Task: estimate the PBEsol result for tetragonal Hf3NbO8 (P-4m2).
Answer: average volume per atom 11 Å^3/atom

Task: estimate the PET-MAD-S 1.6 (machine-learned potential) result for tetragonal Mo6PtRh (P4/mmm).
Answer: average volume per atom 15 Å^3/atom

Q: What does r2SCAN give for SrZn2Ge2 (I4/mmm) (+1% biaxial strain in the (001) plane)?
A: The average volume per atom is 21 Å^3/atom.

Task: estimate the rigid-ion Morse (force field) result for orthorhombic Ba3O8Sn2Sr (Amm2).
Answer: average volume per atom 16 Å^3/atom

Task: estimate the SevenNet-0+D3(BJ) (machine-learned potential) result for orthorhombic CrO3 (Ama2).
Answer: average volume per atom 14 Å^3/atom
In experiments on it, the volume is 14.71 Å³/atom (diffraction).

Task: estimate the PBE+D3(BJ) result for hexagonal ReS4Ti (P-6m2) (2 GPa).
Answer: average volume per atom 17 Å^3/atom

Task: estimate the EAM (force field) result for orthorhombic Co2Fe4NiPt (Amm2) (remark: doubtful: it relaxed to a cell whose proportions differ from the given one's by over 8%).
Answer: average volume per atom 11 Å^3/atom

Task: estimate the Stillinger-Weber (force field) result for CdHgZnTe3 (P3m1).
Answer: average volume per atom 32 Å^3/atom

Q: What does PBE+D3(BJ) give for Mo4S5Te3 (Pm)?
A: The average volume per atom is 20 Å^3/atom.

Task: estimate the PET-MAD-S 1.6 (machine-learned potential) result for γ-Ge3N4 (Fd-3m).
Answer: average volume per atom 10 Å^3/atom

Task: estimate the MACE-MPA-0 (machine-learned potential) result for monoclinic As3Ga5InP3 (Pm) (uniaxial strain ε = -1.5% along [100]).
Answer: average volume per atom 23 Å^3/atom

Task: estimate the revPBE result for cubic CoFeMn2 (Fm-3m).
Answer: average volume per atom 12 Å^3/atom